Calculated properties

compound, symmetry, system, method, remark, result, lab value
Ta4NiCo, I422, +0.5% uniaxial strain along [001], DFT (r2SCAN), -, electronic DOS in a window of about ±0.2 eV centered on the Fermi energy 0.888 states/eV per atom, -
InGa3N4, Amm2, -1% biaxial strain in the (001) plane, DFT (r2SCAN), -, maximum distance from In to its first-shell neighbors 2.113 Å; strain along the (001) plane normal 1.124 %, -
ordered BaMgAl₂.₅Ga₀.₅, No. 21, -, DFT-PBEsol, doubtful: it relaxed to a cell whose proportions differ from the given one's by over 8%, electronic DOS in a window of about ±0.4 eV centered on the Fermi energy 0.375 states/eV per atom; polycrystalline shear modulus in the Voigt-Reuss-Hill approximation 32.89 GPa; VRH-averaged elastic modulus E 80.18 GPa; highest Γ-point phonon frequency of the simulation cell 333.5 cm⁻¹; ΔE_mix vs. I4̄m2 BaMgGa₃ and I4̄m2 BaMgAl₃ 14.53 meV per atom; νH 0.219, -
normal spinel MgAl₂O₄, -, +1.2% [111] uniaxial strain, DFT (r2SCAN), -, average volume per atom 9.5 Å³/atom, unstrained MgAl2O4 (Fd-3m): volume 9.87 Å³/atom (diffraction)
RuIrGe2, P4/mmm, -, MACE-MPA-0 (machine-learned potential), -, ΔEf -0.11 eV per atom, -
RbTaF₃, No. 221, "biaxial ε∥ = -1.5%, (001) plane", DFT-PBEsol, -, min. optical phonon freq. at Γ (imag. as negative) 72.40 cm⁻¹, -
WMoS4, P-6m2, "-3% uniaxial strain along [11-20], other dimensions held", r²SCAN+D3(BJ), -, min. optical phonon freq. at Γ (imag. as negative) 30.64 cm⁻¹, -
Au5Sn, R32, +0.75% uniaxial strain along [0001], hybrid DFT (HSE06), without LO-TO splitting, ω_max(Γ) 127 cm⁻¹, -
BaPb₂V₆O₁₈, No. 5, -, DFT-PBEsol, -, min. optical phonon freq. at Γ (imag. as negative) 31.42 cm⁻¹, -
Ti₄PdAu, No. 65, -, PET-OMat-S (machine-learned potential), -, ΔEf -0.40 eV per atom, -
Al₃PAs₂, No. 119, at a pressure of 1 GPa, PET-OMat-S (machine-learned potential), -, average volume per atom 22.3 Å³/atom, -
rock-salt SnSe, -, -1.2% [110] uniaxial strain, DFT-PBEsol, doubtful; without LO-TO splitting, ω_max(Γ) 48 cm⁻¹, -
LaZnAl₂Si, No. 107, -, DFT (r2SCAN), -, ΔEf -0.48 eV per atom, -
MoRu₄Co, No. 146, "biaxial ε∥ = -0.8%, (0001) plane", PET-OMat-S (machine-learned potential), -, min. optical phonon freq. at Γ (imag. as negative) 143.7 cm⁻¹, -
ScCuGa₂, No. 166, -, hybrid DFT (HSE06), -, computed band-gap energy 0.00 eV, -
MgTe, F-43m, +0.8% uniaxial strain along [001], DFT (r2SCAN), -, mass density 3.736 g/cm3; average nearest-neighbor distance ⟨dNN⟩ 2.799 Å; shortest Te–neighbor distance in the first coordination shell 2.799 Å; maximum distance from Te to its first-shell neighbors 2.799 Å; average strain perpendicular to the loading direction -0.344 %, "unstrained MgTe (wurtzite, P63mc): density 3.85 g/cm³"
YAgS₂, No. 19, -, DFT-PBEsol, -, bulk modulus K 71 GPa, -
FeP₄, No. 20, -, PBEsol+DMFT, -, largest paramagnetic-state d-shell local moment at long times 0.051 Bohr magnetons; maximum instantaneous local moment of a d shell 1.496 Bohr magnetons, -
Zr₃PtS₃Se₅, No. 156, -, r²SCAN+rVV10, -, mass density 5.677 g/cm3; average nearest-neighbor distance ⟨dNN⟩ 2.586 Å; length of lattice vector a 3.715 Å; avg. NN distance at the Zr site (6 neighbors) 2.643 Å, -
YMoSn, No. 129, -, hybrid DFT (HSE06), -, computed band-gap energy 0.00 eV, -
RuSi, No. 14, -, DFT (r2SCAN), -, avg. NN distance at the Ru site (13 neighbors) 2.694 Å, -
TaNbV₃Al, No. 160, -, PET-OMat-S (machine-learned potential), -, average volume per atom 15.3 Å³/atom, -
Hf₂TiPt₉, No. 164, "biaxial ε∥ = -0.75%, (0001) plane", r²SCAN+rVV10, -, electronic DOS in a window of about ±0.4 eV centered on the Fermi energy 0.410 states/eV per atom; E_strained − E_unstrained 2.884 meV per atom; mean in-plane stress σ∥ (positive = tensile) -3.993 GPa, -
AuLi3, Pm-3m, -, HISS, -, min. optical phonon freq. at Γ (imag. as negative) 180.5 cm⁻¹, -
BaNiSn₃, No. 107, "biaxial ε∥ = +1%, (001) plane", r²SCAN+SOC, -, computed band-gap energy 0.00 eV, -
Li₂ThBr₂I₄, No. 12, -, DD-r²SCANH+SOC, -, computed Eg (direct) 5.263 eV, -
MgBi₂HfO₆, No. 146, -, r²SCAN-L, -, average volume per atom 13.4 Å³/atom, -
ScPtCuZn, No. 216, -, DFT (r2SCAN), -, mass density 10.03 g/cm3; average nearest-neighbor distance ⟨dNN⟩ 2.707 Å; length of lattice vector a 6.252 Å; avg. NN distance at the Cu site (12 neighbors) 2.847 Å, -
Rb₂KTeH, No. 123, +2% [100] uniaxial strain, r²SCAN+D3(BJ)-ATM, without LO-TO splitting, ω_max(Γ) 730 cm⁻¹, -
ordered Zr₀.₂₅Hf₀.₇₅C, No. 65, -, optB88-vdW, -, average volume per atom 12.7 Å³/atom, -
HfMoSi₂C₄, No. 156, -, DFT (r2SCAN), without LO-TO splitting, ω_max(Γ) 891 cm⁻¹, -
ordered Sn₀.₅Ge₀.₂₅Si₀.₂₅, No. 25, "biaxial ε∥ = +0.75%, (001) plane", DFT (r2SCAN), -, length of lattice vector a 4.274 Å; b lattice parameter 4.330 Å; unit cell dimension c 6.079 Å; mass density 4.991 g/cm3; average nearest-neighbor distance ⟨dNN⟩ 2.568 Å; shortest Sn–neighbor distance in the first coordination shell 2.617 Å, -